Simulation summary

HSE06 hybrid DFT predicts that orthorhombic CsNbTeO6 (Imma, #74) has an average volume per atom of 15.2 Å³/atom.

r2SCAN meta-GGA gives trigonal Ni9Pt2Sb (nickel platinum antimonide) (P-3m1, #164) an average volume per atom of 12.1 Å³/atom.

r2SCAN+rVV10 predicts that rhombohedral Ba-La-Bi compound Ba2La2Bi3 (R-3m, #166) has an average volume per atom of 44.4 Å³/atom.

r2SCAN meta-GGA predicts that monoclinic Sc3Zr7W2N12 (scandium zirconium tungsten nitride) (C2/m, #12) has an average volume per atom of 11.5 Å³/atom.

r2SCAN meta-GGA predicts that triclinic CuV2O5 (copper vanadium oxide) (P-1, #2) has an average volume per atom of 11.5 Å³/atom.

r2SCAN meta-GGA predicts that cubic IrAlGe (iridium aluminum germanide) (F-43m, #216) has an average volume per atom of 16.7 Å³/atom.

r2SCAN+rVV10 predicts that alpha-tetraphosphorus tetrasulfide has an average volume per atom of 23.2 Å³/atom. In experiments on it, the volume is 23.57 Å³/atom (diffraction).

r2SCAN+rVV10 predicts that orthorhombic Ag2SnTe2S (Cmc2_1, #36) has an average volume per atom of 29.6 Å³/atom.

r2SCAN meta-GGA predicts that orthorhombic IrCuGe2 (iridium copper germanide) (Pnnm, #58) has an average volume per atom of 15.7 Å³/atom.

r2SCAN meta-GGA gives trigonal Ag5Cl (silver chloride) (P-3m1, #164) an average volume per atom of 18.1 Å³/atom.

r2SCAN meta-GGA predicts that monoclinic Ti8MoC6Sb2 (Cm, #8) has an average volume per atom of 13.5 Å³/atom.

r2SCAN meta-GGA predicts that Zr2O (I41/amd) has an average volume per atom of 15.9 Å³/atom.

r2SCAN+rVV10 gives monoclinic Sc2GaHfSe6 (scandium gallium hafnium selenide) (C2/m, #12) an average volume per atom of 26.2 Å³/atom.

r2SCAN+rVV10 predicts that monoclinic Cd3Te2Cl2 (C2/c, #15) has an average volume per atom of 30.1 Å³/atom.

r2SCAN+U predicts that cubic Ir2Mo3O12 (iridium molybdenum oxide) (P2_13, #198) has an average volume per atom of 17.5 Å³/atom.

r2SCAN0 predicts that cubic Ba26YPO26 (Fm-3m, #225) has an average volume per atom of 21.1 Å³/atom.

r2SCAN meta-GGA gives tetragonal Ta-Pt compound Ta5Pt2 (I4/mmm, #139) an average volume per atom of 17.3 Å³/atom.

r2SCANh gives rhombohedral Ba14PbBi6In6UO42 (R-3, #148) an average volume per atom of 15.3 Å³/atom.

r2SCAN+rVV10 predicts that olivine-type calcium thiosilicate has an average volume per atom of 24.4 Å³/atom.

r2SCAN meta-GGA predicts that rhombohedral Pt-Zn compound Pt3Zn (R-3m, #166) has an average volume per atom of 14.8 Å³/atom. When Pt3Zn (Pm-3m) is measured, the volume is 14.75 Å³/atom (diffraction).

r2SCAN meta-GGA gives CsBeVO4 (F-43m) an average volume per atom of 16.4 Å³/atom.

r2SCAN+rVV10 gives rhombohedral PrIF2 (R-3m, #166) an average volume per atom of 21.5 Å³/atom.

r2SCAN+rVV10 gives rhombohedral BiSnNb2S4 (bismuth tin niobium sulfide) (R-3m, #166) an average volume per atom of 21.3 Å³/atom.

r2SCAN meta-GGA predicts that tetragonal gadolinium molybdate (Gd2Mo3O12) (P-42_1m, #113) has an average volume per atom of 17.4 Å³/atom. When Gd2Mo3O12 (C2/c) is measured, the volume is 13.74 Å³/atom (300 K, diffraction).

r2SCAN+rVV10 predicts that tetragonal Rb2K4Mg3Si3Te6Se6 (P-42_1m, #113) has an average volume per atom of 29.8 Å³/atom.

r2SCAN meta-GGA gives orthorhombic Cu2IBr3 (Imm2, #44) an average volume per atom of 31.0 Å³/atom.

r2SCAN+rVV10 predicts that AgCuMgSiTe3Se (Pc) has an average volume per atom of 27.5 Å³/atom.

r2SCANh gives tetragonal SrGeP2 (P4_12_12, #92) an average volume per atom of 24.0 Å³/atom.

r2SCAN meta-GGA gives orthorhombic Mn-Rh-Ga-Bi compound Mn2Rh4GaBi2 (Cmcm, #63) an average volume per atom of 19.6 Å³/atom.

r2SCAN+rVV10 predicts that rhombohedral TlDy2InSe4 (thallium dysprosium indium selenide) (R-3m, #166) has an average volume per atom of 28.1 Å³/atom.

r2SCAN meta-GGA predicts that Zr8Ga3Ge11BiTe (Amm2) has an average volume per atom of 19.7 Å³/atom.

r2SCAN meta-GGA gives orthorhombic ScVO3 (scandium vanadium oxide) (Ibca, #73) an average volume per atom of 11.1 Å³/atom.